crystal & symmetry & functional & remark & cell volume per atom [Å^3/atom] & measured \\
\hline
monoclinic RuCo & P2/m & MACE-MPA-0 (machine-learned potential) & - & 12.5 & - \\
rhombohedral Be$_3$ZnSSe$_3$ & R3m & MACE-MPA-0+D3(BJ) (machine-learned potential) & - & 17.7 & - \\
AlIn3N4 & P63mc & PBEsol & - & 14.1 & - \\
alpha-quartz SiO$_2$ & P3$_2$21 & PET-OMat-S (machine-learned potential) & - & 13.3 & volume 12.57 Å³/atom (diffraction) \\
GaBNP & P-6m2 & PBE+D3(BJ) & - & 14.9 & - \\
PbB2C2 & I4/mcm & PBE & - & 12.5 & - \\
L12 Fe3Ni & Pm-3m & MEAM (force field) & - & 11.7 & - \\
cubic CdF$_2$ & - & r2SCAN & - & 13.0 & volume 13.03 Å³/atom (diffraction) \\
monoclinic HfMn$_3$Fe$_3$SiGe$_5$ & P2 & PBEsol & - & 13.1 & - \\
tetragonal Sr$_2$TiSnO$_6$ & I4/m & r2SCAN & - & 12.6 & - \\
YMn6Sn6 & P6/mmm & MACE-MPA-0 (machine-learned potential) & - & 18.5 & - \\
rhombohedral MgPb & R$\bar{3}$m & PET-MAD-S 1.6 (machine-learned potential) & doubtful: it relaxed to a cell whose proportions differ from the given one's by over 8% & 26.1 & - \\
trigonal MgCd$_2$PAs & P3m1 & PET-OMat-S (machine-learned potential) & - & 21.9 & - \\
cubic Ag$_4$Br$_3$Cl & Pm$\bar{3}$m & SevenNet-0 (machine-learned potential) & - & 24.5 & - \\
CoNiAl2 & P4/mmm & EAM (force field) & - & 11.6 & - \\
orthorhombic ZrTi$_7$N$_4$ & Amm2 & r2SCAN & - & 12.8 & - \\
CsRbPt3S4 & Fmm2 & PET-OMat-S (machine-learned potential) & - & 27.7 & - \\
orthorhombic HfSnS$_4$ & Imma & PET-OMAD-S (machine-learned potential) & - & 22.7 & - \\
rhombohedral CuZnSe$_2$ & R3m & PBEsol & - & 21.0 & - \\
Cs3RbAs4O8 & Pm & PBEsol & - & 21.6 & - \\
monoclinic InSc$_2$AlO$_6$ & Cm & MACE-MPA-0 (machine-learned potential) & - & 12.7 & - \\
rhombohedral Pb$_4$TeSe$_3$ & R3m & LDA & - & 28.7 & - \\
hcp Sr & - & PBE & - & 55.4 & Sr (Fm-3m): volume 56.32 Å³/atom (diffraction) \\
cubic Sc$_3$InN$_4$ & Pm$\bar{3}$m & PBEsol & - & 11.5 & - \\
hexagonal diamond Si & P63/mmc & rev-vdW-DF2 & - & 20.3 & Si (Fd-3m): volume 20.02 Å³/atom (diffraction) \\
monoclinic Al$_2$Ga$_2$PAs$_2$Sb & P2 & r2SCAN & - & 23.7 & - \\
monoclinic Al$_3$GaTeSe$_3$ & Cm & PET-OMAD-S+D3(BJ) (machine-learned potential) & - & 24.5 & - \\
cubic Si$_4$GeC$_3$ & P$\bar{4}$3m & r2SCAN & - & 12.8 & - \\
tetragonal TiNbO$_4$ & I$\bar{4}$m2 & PET-OMat-S (machine-learned potential) & - & 12.9 & - \\
trigonal Pt$_3$Se$_4$Te$_2$ & P3m1 & PBE+D3(BJ) & - & 21.0 & - \\
monoclinic Cs$_2$Sn$_4$Cl$_5$Br$_5$ & Cm & PET-OMat-S (machine-learned potential) & - & 36.4 & - \\
orthorhombic PtPdCo$_2$ & Pmmm & MACE-MPA-0 (machine-learned potential) & - & 13.5 & - \\